{"compound": "TiSnS2Se2", "space_group": "Pm", "system": "sheet, 1 layer", "method": "PBE+D3(BJ)", "DOS near EF (about ±0.2 eV) [states/eV per atom]": 0.205}
{"compound": "tetragonal CuO", "space_group": "P42/mmc", "system": "(101) slab, 7.6 Å slab", "method": "DFT (PBE)", "remark": "doubtful: it includes the strain energy of another functional's geometry", "E_surf [J/m2]": 0.87}
{"compound": "trigonal BaGa3Sn2", "space_group": "P-3m1", "method": "r2SCAN meta-GGA", "crystal density [g/cm^3]": 6.170, "average nearest-neighbor distance ⟨dNN⟩ [angstrom]": 2.949, "a-axis lattice constant [angstrom]": 4.939, "unit-cell parameter c [angstrom]": 7.438, "average nearest-neighbor distance around Sn (CN = 4) [angstrom]": 2.847, "average nearest-neighbor distance around Ga (CN = 4) [angstrom]": 2.928}
{"compound": "hexagonal Ti2AlN", "space_group": "P63/mmc", "system": "In replacing Al (In_Al), substituted fraction x = 1/8", "method": "DFT (PBE)", "DOS near EF (about ±0.4 eV) [states/eV per atom]": 0.464}
{"compound": "Ruddlesden-Popper Ba2PbO4", "space_group": "I4/mmm", "system": "(001) slab, 6.6 Å slab", "method": "DFT (PBEsol)", "ionization energy [eV]": 3.80}
{"compound": "orthorhombic KCNS", "system": "O replacing N (O_N), substituted fraction x = 1/8", "method": "DFT (PBE)", "net spin magnetisation per cell [μB]": 1, "maximum local spin moment [μB]": 0.270}
{"compound": "tetragonal ZnCdO2", "space_group": "P4/mmm", "system": "(110) slab, 9.2 Å slab", "method": "DFT (PBE)", "average nearest-neighbor distance ⟨dNN⟩ [angstrom]": 2.198, "film thickness (nucleus to nucleus) [angstrom]": 7.106, "shortest nearest-neighbor distance [angstrom]": 2.092}
{"compound": "trigonal CaAl2PbSi", "space_group": "P3m1", "system": "(11-20) slab, 4.3 Å slab", "method": "DFT (PBE)", "E_surf [J/m2]": 0.56}
{"compound": "trigonal In2PSb", "space_group": "P3m1", "method": "PW91", "remark": "doubtful: it includes the strain energy of another functional's geometry", "ΔHf [eV per atom]": -0.11}
{"compound": "4H-Ag", "space_group": "P63/mmc", "method": "r2SCAN meta-GGA", "a-axis lattice constant [angstrom]": 2.906, "unit-cell parameter c [angstrom]": 9.483, "crystal density [g/cm^3]": 10.33, "average nearest-neighbor distance ⟨dNN⟩ [angstrom]": 2.905, "shortest nearest-neighbor distance [angstrom]": 2.905, "lab value": "a = 2.886, c = 10 Å (diffraction); Ag (Fm-3m): density = 10.5 g/cm³ (pure)"}
{"compound": "trigonal TiCoNiSi6", "space_group": "P3m1", "system": "neutral Ni-on-Co antisite (Ni_Co), simulation box of 36 atoms", "method": "DFT (PBEsol)", "average displacement of first-nearest-neighbor atoms away from the defect site [angstrom]": 0.025, "maximum atomic displacement in the host lattice [angstrom]": 0.030}
{"compound": "CaAg", "system": "slab cut parallel to the (001) plane, thickness: approx. 14 Å", "method": "r2SCAN meta-GGA", "vacuum work function [eV]": 3.06}